How well do first-principles methods describe α-GaN?

Static dielectric constant
- calculated, PBE+D3: 10.5
- calculated, GAM: 11.5
- calculated, r2SCAN+rVV10: 9.8
- calculated, r2SCAN+D3: 9.77
- calculated, r2SCANh: 9.56
- calculated, PBE: 10.9
- calculated, PBE0: 9.53
- calculated, r²SCAN: 9.894
- calculated, PBEsol: 10.42
- calculated, revPBE: 11.1
- calculated, HSEsol: 9.36
- calculated, HSE06: 9.58
- calculated, LDA: 10
- calculated, B3LYP: 9.88
- expt.: 9 (hexagonal, 298 K)
- expt.: 8.9 (300 K)
- expt.: 9.9 (2H)
- expt.: 10 (300 K)

Volume
- calculated, WC: 11.53 Å³/atom
- calculated, rev-vdW-DF2: 11.58 Å³/atom
- calculated, Tersoff (force field): 11.38 Å³/atom
- calculated, HSE06: 11.37 Å³/atom
- calculated, rMS-RPBEl: 11.56 Å³/atom
- calculated, PBE: 11.77 Å³/atom
- calculated, PBEsol: 11.37 Å³/atom
- calculated, PBE+D3(BJ): 11.65 Å³/atom
- calculated, PBE0: 11.36 Å³/atom
- calculated, TPSS: 11.6 Å³/atom
- calculated, r2SCAN+D3(BJ): 11.34 Å³/atom
- calculated, SevenNet-l3i5 (machine-learned potential): 11.73 Å³/atom
- calculated, r²SCAN: 11.42 Å³/atom
- calculated, LDA: 11.17 Å³/atom
- expt.: 11.52 Å³/atom (diffraction)

C33
- calculated, HSE06: 396.3 GPa
- calculated, r²SCAN: 400 GPa
- calculated, optB86b-vdW: 367 GPa
- calculated, rev-vdW-DF2: 365 GPa
- calculated, OFR2: 379 GPa
- calculated, LDA: 403.3 GPa
- calculated, revPBE+D3: 368 GPa
- calculated, PW91: 358.7 GPa
- calculated, PBEsol+D3(BJ): 372.6 GPa
- calculated, PET-MAD-S 1.6 (machine-learned potential): 381.6 GPa
- calculated, PBE: 354.1 GPa
- calculated, B3LYP: 387 GPa
- calculated, PBE0: 403 GPa
- calculated, PBEsol: 383.1 GPa
- expt.: 398 GPa (single crystal, 300 K)
- expt.: 379 GPa (wurtzite)
- expt.: 390 GPa (wurtzite, 298 K)
- expt.: 387 GPa (wurtzite, 300 K)

Longitudinal speed of sound
- calculated, PBE: 7.245 km/s
- calculated, optB88-vdW: 7.226 km/s
- calculated, SevenNet-l3i5 (machine-learned potential): 7.132 km/s
- calculated, AM05: 7.347 km/s
- calculated, PET-MAD-S 1.6+D3(BJ) (machine-learned potential): 7.416 km/s
- calculated, LDA: 7.488 km/s
- calculated, CHGNet 0.3.0 (machine-learned potential): 7.298 km/s
- calculated, MACE-MPA-0 (machine-learned potential): 6.994 km/s
- calculated, HSE06: 7.582 km/s
- calculated, RPBE: 6.969 km/s
- calculated, r²SCAN: 7.56 km/s
- calculated, PBEsol: 7.374 km/s
- calculated, PET-OMAD-S (machine-learned potential): 7.223 km/s
- calculated, PW91: 7.441 km/s
- expt.: 8 km/s (wurtzite)
- expt.: 7.8 km/s (from the single-crystal elastic constants)
- expt.: 7.799 km/s (single crystal, average of measured single-crystal elastic constants)

C66
- calculated, r2SCAN+D3: 116 GPa
- calculated, vdW-DF-cx: 106 GPa
- calculated, OFR2: 107 GPa
- calculated, r²SCAN: 112 GPa
- calculated, PBE: 106 GPa
- calculated, PBE+D3: 106 GPa
- calculated, LDA: 115 GPa
- calculated, rVV10: 104 GPa
- calculated, PBEsol: 108 GPa
- calculated, AM05: 109 GPa
- calculated, PBE0: 118 GPa
- calculated, HSE06: 117 GPa
- calculated, r2SCAN+D4: 116 GPa
- calculated, revTPSS: 99.3 GPa
- expt.: 123 GPa (give or take 10)
- expt.: 115.4 GPa (wurtzite, 0 K, antenna-transmission acoustic resonance)
- expt.: 118 GPa (wurtzite, single crystal, GaN substrate)
- expt.: 115.1 GPa (wurtzite, single crystal, 303 K, resonant ultrasound spectroscopy with laser-Doppler interferometry)

Hole mobility at 300 K
- calculated, PBEsol on HSE06 bands with spin–orbit coupling: 59.89 cm²/(V s)
- calculated, AMSET (r2SCAN's bands fitted to HSE06's, with spin-orbit coupling): 88 cm²/(V s)
- expt.: 0.001 m²/(V s), or 10 cm²/(V s) (298 K, low field)
- expt.: 30 cm²/(V s) (wurtzite)
- expt.: 31 cm²/(V s) (295 K, Hall mobility)

Mean speed of sound
- calculated, r2SCAN+rVV10: 4.77 km/s
- calculated, r²SCAN: 4.79 km/s
- expt.: 4.939 km/s (single crystal, average of measured single-crystal elastic constants)

Bulk modulus
- calculated, PBE+D3: 181 GPa
- calculated, LDA: 198.8 GPa
- calculated, r2SCAN, Reuss's bound at 300 K: 191 GPa
- calculated, MACE-MPA-0+D3(BJ) (machine-learned potential): 162.2 GPa
- calculated, r2SCAN+rVV10: 201 GPa
- calculated, Stillinger-Weber (force field): 205.8 GPa
- calculated, revTPSS: 183 GPa
- calculated, RPBE: 151.4 GPa
- calculated, SevenNet-l3i5 (machine-learned potential): 175.1 GPa
- calculated, r²SCAN: 197 GPa
- calculated, PBE: 171 GPa
- calculated, HSE06: 199 GPa
- calculated, PET-MAD-S 1.6 (machine-learned potential): 188.7 GPa
- calculated, PBEsol: 188.6 GPa
- expt.: 207 GPa (wurtzite, single crystal, X-ray diffraction)
- expt.: 202.4 GPa (experimental value quoted from Tsuchiya et al.)

Electron mass
- calculated, PW91: 0.156 m_e
- calculated, LDA: 0.161 m_e
- calculated, vdW-DF-cx: 0.154 m_e
- calculated, GLLB-SC: 0.178 m_e
- calculated, PBE+D3(BJ): 0.158 m_e
- calculated, AM05: 0.164 m_e
- calculated, r2SCAN+rVV10: 0.19 m_e
- calculated, r²SCAN: 0.184 m_e
- calculated, PBE: 0.155 m_e
- calculated, PBEsol: 0.153 m_e
- calculated, r2SCAN+D4: 0.185 m_e
- calculated, AK13: 0.22 m_e
- calculated, HSE06 with spin-orbit coupling where it matters, over all directions: 0.21 m_e
- calculated, r2SCAN, without spin-orbit coupling, over all directions: 0.19 m_e
- expt.: 0.22 m_e (300 K, experimental literature value)
- expt.: 0.2 m_e

Thermal expansion at 300 K
- calculated, PET-OMAD-S (machine-learned potential): 4.389 10⁻⁶/K
- calculated, PBEsol: 3.852 10⁻⁶/K
- calculated, r²SCAN: 3.564 10⁻⁶/K
- expt.: 5.59 10⁻⁶/K (hexagonal, used for in-plane mismatch)
- expt.: 5.6 10⁻⁶/K (single crystal, substrate)
- expt.: 4.1 10⁻⁶/K (wurtzite, 300 K, x-ray diffraction)
- expt.: 3.37 10⁻⁶/K (295 K)